DFT results

PET-OMat-S (machine-learned potential) predicts that cubic CsPbCl3 [Pm-3m] has a cell volume per atom of 37.7 Å³/atom. In the lab, CsPbCl3 (Pm-3m) shows a volume of 35.22 Å³/atom (diffraction). DFT-PBEsol predicts that WN (tungsten mononitride) [P63mc, hexagonal] has a cell volume per atom of 11.5 Å³/atom. In the lab, WN (P-6m2) shows a volume of 10.23 Å³/atom (diffraction). DFT-PBEsol predicts that HgZn5Te6 (mercury zinc telluride) [Cm, monoclinic] has a cell volume per atom of 28.9 Å³/atom. PBE+U predicts that Ba2SrV6O15 [C2] has a cell volume per atom of 12.6 Å³/atom. DFT-PBE gives Hf3Zr3Al6C10 [P3m1] a cell volume per atom of 12.2 Å³/atom. PET-OMat-S (machine-learned potential) predicts that ordered Ga0.5Al0.5N [P3m1, trigonal] (under uniaxial strain of -1.5% in the [0001] direction) has a cell volume per atom of 11.1 Å³/atom. PET-OMat-S (machine-learned potential) predicts that Mo5Al3 [I4/mcm] has a cell volume per atom of 15.4 Å³/atom. LDA+U+SOC gives ordered BaZr0.5Ti0.5O3 [Fm-3m, cubic] a cell volume per atom of 13.2 Å³/atom. DFT-PBE gives B2 AlRu a cell volume per atom of 13.6 Å³/atom. As measured, AlRu (Pm-3m) has a volume of 13.39 Å³/atom (diffraction). PET-OMat-S (machine-learned potential) gives Pb3CGe2 [I-4m2, tetragonal] a cell volume per atom of 28.3 Å³/atom. DFT-PBEsol gives NaLaTi2O6 (sodium lanthanum titanate) [I-42m, tetragonal] (-1.2% biaxial strain parallel to (100)) a cell volume per atom of 11.3 Å³/atom. DFT-PBEsol gives NaWO3 (sodium tungsten oxide) [Pm-3m, cubic] a cell volume per atom of 11.7 Å³/atom. In experiments on NaWO3 (Pm-3m), the volume is 11.41 Å³/atom (diffraction). DFT-r2SCAN gives ZnSnN2 (zinc tin nitride) [Pca21, orthorhombic] a cell volume per atom of 13.7 Å³/atom. Stillinger-Weber (force field) predicts that ordered ZnS0.875Se0.125 [P3m1, trigonal] (P = 10 GPa) has a cell volume per atom of 18.7 Å³/atom. DFT-PBE predicts that LiCoF4 (lithium cobalt fluoride) [P21/c, monoclinic] (under uniaxial strain of -2% in the [100] direction) (remark: not the ground state) has a cell volume per atom of 11.1 Å³/atom. In experiments on unstrained LiCoF4 (P21/c), the volume is 10.65 Å³/atom (diffraction). DFT-r2SCAN predicts that CaMn2Sb2 (calcium manganese antimonide) [P-3m1, trigonal] has a cell volume per atom of 26.5 Å³/atom.